Calculated properties

Task: estimate the PBEsol result for stannite Cu2HgSiTe4 (I-42m).
Answer: V/N 27.4 Å³ per atom

Task: estimate the PBEsol result for B2 MgAg (at 6 GPa).
Answer: V/N 16.5 Å³ per atom
When MgAg (Pm-3m) at ambient pressure is measured, the volume is 18.00 Å³/atom (diffraction).